First-principles data

Compound & Symmetry & System & Method & Volume [Å³/atom] & experimental value \\
\hline
wurtzite AlAs & P6$_3$mc, No. 186 & - & PET-OMat-S (machine-learned potential) & 23.6 & AlAs (F-43m): volume 22.67 Å³/atom (diffraction) \\
BiCoZr & F$\bar{4}$3m, No. 216 & -1.5% uniaxial deformation along [001] & GGA-PBE & 19.8 & - \\
Ba2AsSbS6 & Fm-3m & - & DFT-LDA & 23.6 & - \\
TiZrPb$_2$O$_6$ & Amm2, No. 38 & pressure: 10 GPa & GGA-PBEsol & 12.6 & - \\
TaWSe4 & P-6m2 & +0.75% uniaxial strain along [11-20] & PBE+D3(BJ) & 20.5 & - \\
B2 ZrPt & - & - & GGA-PBEsol & 18.2 & volume 18.13 Å³/atom (diffraction) \\
CuLiS & F$\bar{4}$3m, No. 216 & pressure: 12 GPa & PBEsol+D3(BJ) & 11.8 & - \\
GaIn$_2$AlN$_4$ & Cm, No. 8 & - & GFN1-xTB (tight binding) & 14.8 & - \\
Sr$_3$SiSe & P3m1, No. 156 & pressure: 1 GPa & GGA-PBE & 33.6 & - \\
Zr$_2$GeSiO$_8$ & R3m, No. 160 & pressure: 3 GPa & GGA-PBE & 24.2 & - \\
Ni4AgCuSn2 & P4/mmm & +1% uniaxial strain along [100] & GGA-PBEsol & 13.5 & - \\
Li$_4$GeCO$_6$ & C2, No. 5 & pressure: 16 GPa & PET-MAD-S 1.6 (machine-learned potential) & 8.2 & - \\